Calculated properties

Compound	Symmetry	Case	Functional	Remark	Result	experiment
NaCd2AlS4	I-42m	on the lattice of NaMg2AlS4	r2SCAN	-	mean distance to the closest neighbouring atom 2.350 angstrom; average distance from the Cd site to its 4 nearest neighbors 2.512 angstrom	-
MgZnCdSeTe2	C2	-	MVS	-	computed band-gap energy 2.53 eV	-
indium (In)	Cmcm, orthorhombic	-	N12	-	volume 25.9 Å³ per atom	In (I4/mmm): volume = 26.14 Å³/atom (diffraction)
CsKRb2Te2	P-3m1, trigonal	-	LDA	-	heat of formation -1.02 eV/atom	-
MgPb3Sn2Te6	C2/m	at 8 GPa	HSE06	-	computed band-gap energy 0.49 eV	-
KNaTa2O6	Fm-3m, cubic	-3% biaxial strain in the (001) plane	r2SCAN	-	E(ε) − E(0) 42.02 meV atom⁻¹; average in-plane stress (tensile positive) -18.84 GPa	-
KCaBiI6	P312	+1.6% biaxial strain in the (0001) plane	PBEsol	without LO-TO splitting	highest-frequency Γ mode without LO–TO splitting 175 cm-1	-
Zn5S4Te	R3m, rhombohedral	at 1.5 GPa	r2SCAN	-	volume 20.8 Å³ per atom	-
WRuAg2	I-4m2	-	PET-OMat-S (machine-learned potential)	without LO-TO splitting	highest-frequency Γ mode without LO–TO splitting 199 cm-1	-
PdGaO2	P6_3/mmc, hexagonal	-	AM05	-	volume 11.2 Å³ per atom	-
LaInS2	R3m, rhombohedral	-	vdW-DF2	-	average electron effective mass 2.59 m₀	-
TaWV2C4	P3m1, trigonal	-	BLYP	doubtful: it includes the strain energy of another functional's geometry	heat of formation -0.21 eV/atom	-